Computed values

Q: What does PW91 give for a neutral Ba monovacancy in tetragonal BaO3Ti [P4mm] (40-atom cell) (remark: doubtful)?
A: The net spin moment of the cell is 0.133 μB and the largest spin moment on one atom is 0.012 μB.

Task: estimate the PBEsol result for a (110)-oriented surface of CsCl-type AuMg (6.9 Å film).
Answer: surface energy 0.96 J/m2

Task: estimate the MACE-MPA-0 (machine-learned potential) result for a (100)-oriented surface of MoSi6W2 [C2/m] (11.8 Å film).
Answer: surface energy 2.34 J/m2

Task: estimate the rev-vdW-DF2 result for a two-dimensional crystal of brucite-type CdH2O2 (2 layers).
Answer: calculated band gap 1.90 eV
In experiments on CdH2O2 (P-3m1), the band gap is 4.45 eV (nanostructure, 40 nm, optical absorption).

Q: What does PBE give for ordered Ga0.375Al0.625N [Cm]?
A: The calculated widest gap near the Fermi level is 3.499 eV and the calculated gap between filled and empty levels is 3.499 eV.

Q: What does r2SCAN give for neutral antisite As on the Al sublattice (next to 3 As and 1 P) in Al2As2GaP [P3m1] (24-atom cell)?
A: The mean outward shift of the defect site's first shell of neighbours is 0.139 Å and the largest shift of a host atom is 0.194 Å.

Q: What does PBEsol give for a (001) film of NiFe (about 9 Å thick ({10-10} on the underlying hexagonal axes), with Cu for the outermost Fe)?
A: The net moment is 0.90 μB/atom.

Task: estimate the PBEsol result for a (110)-oriented surface of rock-salt InN (11.5 Å film).
Answer: work function 4.51 eV

Task: estimate the r2SCAN+rVV10 result for a (010)-oriented surface of Ag2BaS4Sn [I222] (10.7 Å film).
Answer: ionization energy 5.62 eV

Task: estimate the PET-MAD-S 1.6 (machine-learned potential) result for MoReS4 [Pm] (remark: doubtful: it includes the strain energy of another functional's geometry).
Answer: energy of formation -0.69 eV/atom

Task: estimate the r2SCAN result for a neutral Pb monovacancy in ordered PbS0.5Se0.5 [R-3m] (28-atom cell, from the pure elements) (remark: doubtful: it includes the strain energy of another functional's geometry).
Answer: defect formation energy 2.71 eV

Task: estimate the PBE result for a (11-20)-oriented surface of AsIn3P2 [P3m1] (4.2 Å film) (remark: doubtful: it includes the strain energy of another functional's geometry).
Answer: surface energy 0.46 J/m2

Q: What does HSEsol give for MnCoF4 [Cmm2] (remark: doubtful)?
A: The calculated widest gap near the Fermi level is 4.713 eV.

Task: estimate the HSE06 result for Cu substituting for Zn (site 1 of 2) in MgZnO2 [P3m1] (1 in 8).
Answer: calculated widest gap near the Fermi level 1.553 eV, calculated gap between filled and empty levels 0.000 eV, net spin moment of the cell 1 μB and largest spin moment on one atom 0.618 μB
As measured, MgZnO2 (alloy, P63mc) has a band gap of 4.5 eV (film).

Task: estimate the PBE result for substitutional Zn on the Ag site in ordered AgTaS1.5Te1.5 [Amm2] (1 in 6).
Answer: density of states within about 0.4 eV of the Fermi level 0.218 states/eV per atom

Task: estimate the r2SCAN result for η-AuSn4 [Ccce] (remark: doubtful: it includes the strain energy of another functional's geometry).
Answer: energy of formation 0.01 eV/atom
As measured, AuSn4 (η, PtSn4 type, Aea2) has a formation enthalpy of -39.5 kJ/mol, or -0.0819 eV/atom.

Task: estimate the PET-OMAD-S (machine-learned potential) result for cubic diamond (C).
Answer: volume 5.6 Å³/atom
Experiment gives C (Fd-3m) a volume of 5.67 Å³/atom (323 K, diffraction).

Task: estimate the PBEsol result for a (110)-oriented surface of pyrite IrO2 (3.4 Å film).
Answer: surface energy 1.97 J/m2

Q: What does r2SCAN give for wolframite InTaO4 [P2/c]?
A: The lattice constant a is 4.842 Å, the lattice constant b is 5.799 Å, the lattice constant c is 5.168 Å, the density is 8.234 g/cm³, the mean distance to the nearest neighbour is 1.962 Å and the β of the conventional cell is 91.32 °.
Measurements on InTaO4 (P2/c) find a = 4.829, b = 5.779, c = 5.159 Å (powder XRD, on the paper's own axes).

Q: What does r2SCAN+D4 give for ordered In0.75Ga0.25Se [Pm]?
A: The hole mass (harmonic mean over directions) is 0.195 m_e.

Task: estimate the PBE result for the (11-20) surface of ferroelectric LiNbO3 [R3c] (5.2 Å film).
Answer: electron affinity 2.76 eV
Experiment gives LiNbO3 (R3c) an electron affinity of 1.5 eV.

Task: estimate the PBEsol result for ordered KTa0.5Nb0.5O3 [P4/mmm].
Answer: energy of formation -2.70 eV/atom

Q: What does PBE give for a (11-20)-oriented surface of N2SiZn [R-3m] (5.7 Å film)?
A: The surface energy is 1.24 J/m2.

Q: What does PBE+rVV10L give for a two-dimensional crystal of GeP [C2/m] (2 layers) (remark: doubtful: the k-mesh, or the interpolation on it, may be too coarse)?
A: The ionization energy is 4.95 eV.